Compound  Space group  System  Theory  Remark  Result  experiment
BaSrCdAs2  #36  (001) biaxial strain, ε∥ = -3%, ε⊥ = 0  PBEsol  -  lowest optical-branch frequency at the BZ center (negative for an imaginary mode) 63.09 cm⁻¹  -
Ni2AuSn2  P3m1  at 9 GPa  BLYP  -  average volume per atom 17 Å^3/atom  -
HfTi3Ge2C6  #156  -  GLLB-SC  -  calculated band gap 1.8 eV  -
MgScAuPt  P4mm  -  r2SCAN  -  formation energy from the elements -0.9 eV atom⁻¹  -
TiGeO4  I-4m2  -1% biaxial strain in the (001) plane  PBEsol  -  average volume per atom 11 Å^3/atom  -
MgInZr8Cu2  #139  -  r2SCAN-L  doubtful: it includes the strain energy of another functional's geometry  formation energy from the elements -0.1 eV atom⁻¹  -
In2AlGa3Sb6  P1  -  PBE0  -  calculated smallest direct gap 1.312 eV  -
HfO2  Pca21  -  r2SCAN  -  first-shell O bond distance (max.) 2.244 Å  -
ZrPtPdIn  #44  -  LAK  -  density of states within about 0.4 eV of the Fermi energy 0.538 states/eV per atom  -
In2AgZn  P4mm  -  vdW-DF2  -  average volume per atom 27 Å^3/atom  -
Mg2Mn2S3Se  #160  -  PBEsol  not the ground state; without LO-TO splitting  highest-frequency Γ mode without LO–TO splitting 372 cm⁻¹  -
ZrSnSe2Te2  #12  -  PBEsol  -  Zr-site bond length averaged over the 6 nearest neighbours 2.768 Å  -
SrS2 (strontium disulfide)  #140  -  r2SCAN  -  D_calc 3.492 g/cc; avg. NN distance rNN 2.437 Å; cell length a 6.128 Å; unit cell dimension c 7.686 Å; Sr-site bond length averaged over the 8 nearest neighbours 3.103 Å  a = 6.095, c = 7.616 Å (cell quoted from ICSD entry 642)
cubic BaTiO3  Pm-3m  -  DD-RSH-CAM  -  calculated band gap 4.2 eV  band gap 3.41 eV (thermal gap from high-temperature equilibrium conductivity (above 600 C), conductivity minimum vs PO2)
AgAlO2 (silver aluminum oxide)  #33  uniaxially strained by +4.5% along [001], zero transverse strain  mBEEF  -  calculated band gap 1.4 eV  unstrained AgAlO2 (Pna21): band gap 2.83 eV
Sr2BiNbO6  #12  -  r2SCAN  -  average volume per atom 15 Å^3/atom  -